DFT results

lithium niobate-type magnesium titanate, In substitutional on Ti (InTi), 1/8 substitution by DFT-HSE06 → calculated widest gap in the density of states around EF 4.360 eV, calculated energy separation between the highest filled and lowest empty states 0.000 eV, net spin magnetic moment per cell 1 Bohr magnetons, largest local magnetic moment (spin contribution) 0.175 Bohr magnetons [experiment: undoped MgTiO3 (R-3): band gap 3.7 eV (298 K)]
orthorhombic cadmium metastannate, Au substitutional on Cd (AuCd), 1/8 substitution by r²SCAN+rVV10 (remark: doubtful: it includes the strain energy of another functional's geometry) → substitutional energy 4.11 eV
Na2NiH4 (sodium nickel hydride) [I4/mmm], Pd substitutional on Ni (PdNi), 1/9 substitution by DFT-HSE06 → electronic density of states near the Fermi level (within about 0.4 eV) 0.127 states/eV per atom
Sr-Ca-Pd compound SrCa8Pd6 [R-3], (0001) face, t_film = 12.0 Å by DFT-r2SCAN → mean distance to the closest neighbouring atom 2.963 angstrom, height difference between the highest and lowest nuclei in the film 10.11 angstrom, closest atom–atom distance 2.944 angstrom
Al5 As3 In1 P3 [P3m1], neutral P-on-As antisite (PAs) (site 1 of 3), relative to the pure elements, supercell of 36 atoms by BEEF-vdW (remark: doubtful: it includes the strain energy of another functional's geometry) → formation energy E_f -0.38 eV
Sc-Pt-Ga compound Sc2Pt2Ga, (100) thin film, ca. 8 Å thick, in the ordered crystal's own setting, outermost Ga sites occupied by In by optB88-vdW → electronic density of states near the Fermi level (within about 0.2 eV) 0.729 states/eV per atom
Ru2CuO6 (ruthenium copper oxide) [P42/mnm], neutral H at an interstitial site (H_i), relative to the pure elements, supercell of 36 atoms by DFT-r2SCAN → formation energy E_f -0.91 eV
SrIrRh2Ga4 [R-3m] by BLYP → electronic density of states near the Fermi level (within about 0.2 eV) 0.411 states/eV per atom
Sc8CuC4 (scandium copper carbide) [P-1], Mg substitutional on Sc (MgSc) (site 1 of 2), 1/16 substitution by DFT-r2SCAN → lattice parameter a 3.369 angstrom, unit-cell parameter b 8.222 angstrom, unit-cell edge length c 8.237 angstrom, mean distance between the dopant and its 3 nearest neighbours 2.258 angstrom, ΔV_atom/V_atom -0.648 %
SnSi3C2Ge2 [Fmm2], neutral Si interstitial, 32-atom cell, from the pure elements by DFT-PBEsol → formation energy E_f 1.84 eV
La1 N2 O3 Sc3 [Cm] by MACE-MPA-0+D3(BJ) (machine-learned potential) → average volume per atom 13.5 A^3/atom
KAuCdS2 (potassium gold cadmium sulfide) [P2/c], Se substitutional on S (SeS), 1/12 substitution by DFT-HSE06 → calculated widest gap in the density of states around EF 2.927 eV, calculated energy separation between the highest filled and lowest empty states 2.927 eV
Hf2ZrNi4Sb4 (hafnium zirconium nickel antimonide) [I-42m] by DD-RSH-CAM → calculated widest gap in the density of states around EF 0.537 eV, calculated energy separation between the highest filled and lowest empty states 0.537 eV
LaNi2Ga5 [Immm] by PBEsol+DMFT → largest persistent d-electron local moment in the paramagnet 0.028 Bohr magnetons, largest instantaneous d-electron local moment 0.973 Bohr magnetons, mass enhancement factor 1.088
trigonal barium disilicide, neutral H at an interstitial site (H_i), supercell of 27 atoms, under barium-rich conditions by DFT-HSE06 (remark: doubtful: it includes the strain energy of another functional's geometry) → formation energy E_f -0.03 eV
ZrPbO4 (zirconium lead oxide) [I41md], (110) face, t_film = 12.3 Å by DFT-HSE06 → electron affinity 6.03 eV
Ir-Ga compound Ir2Ga9 [Pc] by DFT-HSE06 → electronic density of states near the Fermi level (within about 0.4 eV) 0.173 states/eV per atom
Lu-Ir compound Lu5Ir2 [C2/c] by DFT-r2SCAN → average volume per atom 24.1 A^3/atom [experiment: volume 23.72 Å³/atom (diffraction)]
Al8Si (aluminum silicide) [I4/mmm], (101) face, t_film = 10.8 Å by DFT-r2SCAN → work function Φ 4.31 eV
NaCNS [Pnma], (110) surface, 9.6 Å film by r²SCAN+D3(BJ) → ionization energy 5.39 eV
Sr2MgZn [Fm-3m], Ag substituting for Mg, 1 in 8 by DFT-HSE06 → electronic density of states near the Fermi level (within about 0.4 eV) 0.690 states/eV per atom
H1 N1 Sr1 [I4mm], (110) face, t_film = 15.9 Å by r²SCAN+SOC → electron affinity 0.98 eV
Ge2 Si2 Y3 [C2/m], (001) face, t_film = 20.0 Å by DFT-HSE06 (remark: doubtful: it includes the strain energy of another functional's geometry) → surface energy γ 1.03 J/m²
Ca3ZnAl3Ge2 (calcium zinc aluminum germanide) [P-62m], (10-10) face, t_film = 12.1 Å by DFT-PBEsol → calculated bandgap energy 0.00 eV
Zr3AlS (zirconium aluminum sulfide) [Cmcm], neutral Al-on-S antisite (AlS), relative to the pure elements, supercell of 30 atoms by DFT-PBEsol → formation energy E_f 4.89 eV
Co2PtNi [P4/mmm], neutral Co-on-Ni antisite, 32-atom cell by r²SCAN+rVV10 → electronic density of states near the Fermi level (within about 0.4 eV) 0.817 states/eV per atom, spin polarisation in the vicinity of the Fermi level -66.35 %, net spin magnetic moment per cell 41.99 Bohr magnetons, largest local magnetic moment (spin contribution) 2.085 Bohr magnetons
CrVO4-type indium phosphate, Pb substitutional on In (PbIn), 1/8 substitution by r²SCAN+rVV10 → net spin magnetic moment per cell 1 Bohr magnetons, largest local magnetic moment (spin contribution) 0.220 Bohr magnetons
ZrTi3C2S2 [P3m1], neutral C-on-S antisite (next to 6 Ti), 32-atom cell, from the pure elements by SCAN+rVV10 (remark: doubtful: it includes the strain energy of another functional's geometry) → formation energy E_f 3.61 eV
HfWC (hafnium tungsten carbide) [P31m] by DFT-HSE06 → electronic density of states near the Fermi level (within about 0.4 eV) 0.340 states/eV per atom, Voigt–Reuss–Hill shear modulus 139.4 GPa, Young's modulus E in the Hill approximation 356.0 GPa, C11 440.0 GPa, C12 175.8 GPa, C13 168.1 GPa
Ti3VC2N2 [C2/m], (010) surface, 4.5 Å film by DFT (LDA) (remark: doubtful: it includes the strain energy of another functional's geometry) → surface energy γ 3.62 J/m²
Ba7 Cl2 F12 [P-6], Te substitutional on Cl (TeCl) (18-fold site), 1/4 substitution by DFT-r2SCAN → net spin magnetic moment per cell 1 Bohr magnetons
TaNbC (tantalum niobium carbide) [P3m1], vanadium substitutional on Nb, 25% V-doped by optB88-vdW → electronic density of states near the Fermi level (within about 0.4 eV) 0.416 states/eV per atom